First-principles data

Crystal	Symmetry	Case	Theory	Remark	Calculated bandgap [eV]	experiment
CdCuZn2O4	#10	-	PBEsol	-	0.0	-
MnHgSSe	#156	-	LDA	not the ground state	0.0	-
Ca2LuCo7P3	#119	-	HSE06	doubtful: the cell isn't fully relaxed	0.0	-
InGa3PNAs2	#25	-	HSE06	-	0.5	-
Sr3CaZr4O12	#111	-	CAM-B3LYP	-	8.5	-
Hg3ZnTe4	Amm2	-	HSE06	-	0.3	-
L10 CoPt	P4/mmm	-2.25% biaxial strain in the (001) plane	LDA	-	0.0	unstrained CoPt (phase not stated): band gap = 0 eV (metallic, no gap)
Ti3MoAl2	#164	-0.75% [0001] uniaxial strain	MS-B86bl	-	0.0	-
hexagonal Al4SiC4	-	-1% [0001] uniaxial strain	LDA	-	1.1	unstrained Al4SiC4 (hexagonal wurtzite-type Al4SiC4, P63mc): band gap = 2.5 eV (phase modulated spectroscopic ellipsometry)
Rb2CsNbO4	#121	+3% shear, axes [001] and [100]	HSE06	-	5.0	-
K2TaCl6	Fm-3m	-	SCAN	-	0.0	-
Ba2LaNbO6	C2/m	+3% shear strain between [010] and [100]	SCAN+rVV10	-	3.6	-
ZrTaSe2Te2	#164	P = 1.5 GPa	r2SCAN+D3(BJ)	-	0.0	-
FeGe2F6	#2	-	r2SCAN	-	1.1	-
LaNiCuSi2	#129	-	rSCAN	-	0.0	-
MgPbSe2	#123	-	BEEF-vdW	-	0.0	-